Simulation summary

Within PBE+D3(BJ), Ta$_2$Mo$_2$O$_{11}$ in #166 (+2.25% uniaxial strain along [11-20]) is found to have a lattice parameter a of 5.674 Å, a lattice parameter c of 24.97 Å, a crystal density of 5.144 g cm⁻³, a mean distance to the closest neighbouring atom of 1.816 Å, a shortest Ta nearest-neighbour distance of 1.918 Å and a longest Ta bond length in the first coordination shell of 2.058 Å. Experimentally, unstrained Ta2Mo2O11 (R-3m) has a = 5.625, c = 25.151 Å (296 K, powder X-ray diffraction). In$_2$TeSe in #160 was studied in r2SCAN+D3(BJ), where its lattice parameter a equals 4.175 Å, its lattice parameter c equals 25.94 Å, its crystal density equals 5.550 g cm⁻³ and its mean distance to the closest neighbouring atom equals 2.741 Å. HfSnO4 in R-3m (at 2.5 GPa) was studied in GGA-PBEsol, where its lattice parameter a equals 3.508 Å, its lattice parameter c equals 18.02 Å, its crystal density equals 9.369 g cm⁻³, its mean distance to the closest neighbouring atom equals 2.165 Å, its shortest Sn nearest-neighbour distance equals 2.169 Å and its longest Sn bond length in the first coordination shell equals 2.251 Å. Within GGA-PBE, VNbN$_2$ in #156 (at 3 GPa) is found to have a lattice parameter a of 3.088 Å, a lattice parameter c of 5.720 Å, a crystal density of 6.042 g cm⁻³, a mean distance to the closest neighbouring atom of 1.900 Å, a shortest Nb nearest-neighbour distance of 2.012 Å and a longest Nb bond length in the first coordination shell of 2.114 Å. Sn2Si2CGe3 in Amm2 was studied in GGA-PBEsol, where its lattice parameter a equals 3.940 Å, its b-axis length equals 7.746 Å, its lattice parameter c equals 11.17 Å, its crystal density equals 5.100 g cm⁻³, its mean distance to the closest neighbouring atom equals 2.259 Å and its shortest Sn nearest-neighbour distance equals 2.367 Å. Within LDA, Cd3SeTe2 in P3m1 (at 6 GPa) is found to have a lattice parameter a of 4.312 Å, a lattice parameter c of 10.53 Å, a crystal density of 6.575 g cm⁻³, a mean distance to the closest neighbouring atom of 2.612 Å, a shortest Te nearest-neighbour distance of 2.675 Å and a longest Te bond length in the first coordination shell of 2.700 Å. alpha′-Ag3In in Pm-3m was studied in GGA-PBEsol, where its lattice parameter a equals 4.138 Å, its crystal density equals 10.27 g cm⁻³, its mean distance to the closest neighbouring atom equals 2.926 Å, its shortest Ag nearest-neighbour distance equals 2.926 Å and its longest Ag bond length in the first coordination shell equals 2.926 Å. In the lab, Ag3In (Pm-3m) shows a = 4.144 Å (diffraction). Nb$_2$RuCu in #123 (-1% uniaxial strain along [001]) was studied in r²SCAN, where its lattice parameter a equals 3.020 Å, its lattice parameter c equals 6.762 Å, its crystal density equals 9.435 g cm⁻³, its mean distance to the closest neighbouring atom equals 2.722 Å, its shortest Cu nearest-neighbour distance equals 2.728 Å and its longest Cu bond length in the first coordination shell equals 3.020 Å. La$_2$TiO$_5$ in #62 (-1% biaxial strain in the (001) plane) was studied in GGA-PBEsol, where its lattice parameter a equals 10.85 Å, its b-axis length equals 3.863 Å, its lattice parameter c equals 11.51 Å, its crystal density equals 5.585 g cm⁻³, its mean distance to the closest neighbouring atom equals 2.065 Å and its shortest La nearest-neighbour distance equals 2.373 Å. In experiments on La2TiO5 (Pnma), a = 10.97, b = 3.93, c = 11.37 Å (diffraction, on the paper's own axes). In experiments on unstrained La2TiO5 (Pnma), the density is 5500 kg/m³. Within LDA, MnWCoNi in #69 (-0.75% biaxial strain in the (001) plane) is found to have a lattice parameter a of 4.904 Å, a b-axis length of 7.284 Å, a lattice parameter c of 9.951 Å, a crystal density of 13.32 g cm⁻³, a mean distance to the closest neighbouring atom of 2.411 Å and a shortest W nearest-neighbour distance of 2.451 Å. Within GGA-PBE, Ga3Al2As3Sb2 in I-4m2 (at 1.5 GPa) is found to have a lattice parameter a of 4.168 Å, a lattice parameter c of 29.37 Å, a crystal density of 4.761 g cm⁻³, a mean distance to the closest neighbouring atom of 2.525 Å, a shortest Sb nearest-neighbour distance of 2.624 Å and a longest Sb bond length in the first coordination shell of 2.631 Å. InGaN$_2$ in #186 (at 2 GPa) was studied in GGA-PBEsol, where its lattice parameter a equals 3.278 Å, its lattice parameter c equals 10.65 Å, its crystal density equals 7.125 g cm⁻³, its mean distance to the closest neighbouring atom equals 1.973 Å, its shortest Ga nearest-neighbour distance equals 1.881 Å and its longest Ga bond length in the first coordination shell equals 2.036 Å. Within GGA-PBEsol, LaCuOSe in #129 (+3% biaxial strain in the (001) plane) is found to have a lattice parameter a of 4.137 Å, a lattice parameter c of 8.329 Å, a crystal density of 6.929 g cm⁻³, a mean distance to the closest neighbouring atom of 2.438 Å, a shortest Se nearest-neighbour distance of 2.498 Å and a longest Se bond length in the first coordination shell of 2.498 Å. As measured, unstrained LaCuOSe (P4/nmm) has a = 4.067, c = 8.797 Å (powder, X-ray diffraction). Within r²SCAN, CdSc$_2$SnO$_6$ in #187 (at 6 GPa) is found to have a lattice parameter a of 3.505 Å, a lattice parameter c of 11.88 Å, a crystal density of 5.476 g cm⁻³, a mean distance to the closest neighbouring atom of 2.024 Å, a shortest Sc nearest-neighbour distance of 2.085 Å and a longest Sc bond length in the first coordination shell of 2.349 Å. h-BN in P63/mmc (+1.5% uniaxial strain along [1-100]) was studied in rev-vdW-DF2, where its lattice parameter a equals 2.536 Å, its lattice parameter c equals 6.554 Å, its crystal density equals 2.278 g cm⁻³, its mean distance to the closest neighbouring atom equals 1.454 Å, its shortest N nearest-neighbour distance equals 1.454 Å and its longest N bond length in the first coordination shell equals 1.466 Å. Measurements on unstrained BN (hexagonal (h-BN), P63/mmc) find a = 2.504, c = 6.661 Å. Measurements on unstrained BN (hexagonal, P63/mmc) find a density of 2.27 g/cm³ (theoretical density). BaSrHf2O6 in Cmmm (+0.75% uniaxial strain along [100]) was studied in GGA-PBEsol, where its lattice parameter a equals 8.271 Å, its b-axis length equals 8.247 Å, its lattice parameter c equals 4.141 Å, its crystal density equals 7.970 g cm⁻³, its mean distance to the closest neighbouring atom equals 2.212 Å and its shortest Ba nearest-neighbour distance equals 2.781 Å. GeSb$_2$Se$_4$ in #166 was studied in GGA-PBEsol, where its lattice parameter a equals 3.868 Å, its lattice parameter c equals 38.01 Å, its crystal density equals 6.392 g cm⁻³, its mean distance to the closest neighbouring atom equals 2.754 Å, its shortest Sb nearest-neighbour distance equals 2.805 Å and its longest Sb bond length in the first coordination shell equals 2.805 Å. Gd$_3$Ni$_6$Al$_2$ in #229 was studied in PBE+U, where its lattice parameter a equals 8.971 Å. In the lab, it shows a = 8.974 Å (diffraction). Within PBE+U, NaFeNbO$_4$ in #95 is found to have a lattice parameter a of 6.498 Å and a lattice parameter c of 8.511 Å. TmMn$_2$GeC in #63 was studied in GGA-PBE, where its lattice parameter a equals 3.684 Å, its b-axis length equals 10.69 Å and its lattice parameter c equals 7.116 Å. In3Ga3NAs5 in Pm (+1.6% uniaxial strain along [001]) was studied in GGA-PBEsol, where its lattice parameter a equals 6.969 Å, its b-axis length equals 4.011 Å, its lattice parameter c equals 9.953 Å, its crystal density equals 5.624 g cm⁻³, its mean distance to the closest neighbouring atom equals 2.339 Å and its shortest N nearest-neighbour distance equals 1.968 Å. MnO$_2$ in #102 was studied in GGA-PBE, where its lattice parameter a equals 4.452 Å, its lattice parameter c equals 2.883 Å, its crystal density equals 5.054 g cm⁻³ and its mean distance to the closest neighbouring atom equals 1.877 Å. As measured, MnO2 (pyrolusite, P42/mnm) has a density of 5.06 g/cm³ (single crystal). Ta$_3$WC$_4$ in #166 (-2% uniaxial strain along [0001]) was studied in GGA-PBEsol, where its lattice parameter a equals 3.145 Å, its lattice parameter c equals 29.97 Å, its crystal density equals 15.04 g cm⁻³, its mean distance to the closest neighbouring atom equals 2.197 Å, its shortest Ta nearest-neighbour distance equals 2.204 Å and its longest Ta bond length in the first coordination shell equals 2.216 Å. Within GGA-PBE, La$_3$YO$_6$ in #148 is found to have a lattice parameter a of 10.17 Å, a lattice parameter c of 11.84 Å, a crystal density of 5.658 g cm⁻³, a mean distance to the closest neighbouring atom of 2.320 Å, a shortest O nearest-neighbour distance of 2.279 Å and a longest O bond length in the first coordination shell of 2.536 Å. Within GGA-PBEsol, Ba$_3$Al$_2$TiO$_8$ in #8 (+0.5% biaxial strain in the (001) plane) is found to have a lattice parameter a of 14.35 Å, a b-axis length of 3.844 Å, a lattice parameter c of 7.829 Å, a crystal density of 5.178 g cm⁻³, a mean distance to the closest neighbouring atom of 1.980 Å and a shortest O nearest-neighbour distance of 1.765 Å. HfTiSi$_4$ in #38 (-1% uniaxial strain along [100]) was studied in GGA-PBEsol, where its lattice parameter a equals 3.561 Å, its b-axis length equals 3.595 Å, its lattice parameter c equals 13.93 Å, its crystal density equals 6.308 g cm⁻³, its mean distance to the closest neighbouring atom equals 2.512 Å and its shortest Hf nearest-neighbour distance equals 2.646 Å. Within GGA-PBE, ErCo3Ga2 in P6/mmm is found to have a lattice parameter a of 8.927 Å and a lattice parameter c of 3.839 Å. WMoTe$_4$ in #187 (-3% biaxial strain in the (0001) plane) was studied in rev-vdW-DF2, where its lattice parameter a equals 3.443 Å, its lattice parameter c equals 14.33 Å, its crystal density equals 8.920 g cm⁻³, its mean distance to the closest neighbouring atom equals 2.725 Å, its shortest Mo nearest-neighbour distance equals 2.722 Å and its longest Mo bond length in the first coordination shell equals 2.722 Å. Within GGA-PBEsol, cubic perovskite PbTiO$_3$ (started as Pm-3m) is found to have a lattice parameter a of 3.917 Å, a crystal density of 8.374 g cm⁻³, a mean distance to the closest neighbouring atom of 2.121 Å and a shortest Pb–X distance (X any atom) of 2.770 Å. When it is measured, a = 3.97 Å (cubic). When PbTiO3 (tetragonal, P4mm) is measured, the density is 7.94 g/cm³ (calculated from crystal structure). Zr$_3$Mn$_8$Zn in #8 was studied in GGA-PBE, where its lattice parameter a equals 8.419 Å, its b-axis length equals 4.857 Å, its lattice parameter c equals 8.143 Å and its lattice parameter β (conventional cell) equals 90.00 degrees. Within GGA-PBEsol, SnGe in #160 is found to have a lattice parameter a of 4.316 Å, a lattice parameter c of 42.71 Å, a crystal density of 5.532 g cm⁻³, a mean distance to the closest neighbouring atom of 2.628 Å, a shortest Sn nearest-neighbour distance of 2.631 Å and a longest Sn bond length in the first coordination shell of 2.754 Å. Within PBE+U, La$_2$Cr$_2$O$_7$ in #9 is found to have a lattice parameter a of 10.40 Å, a b-axis length of 10.38 Å, a lattice parameter c of 7.355 Å and a lattice parameter β (conventional cell) of 135.0 degrees.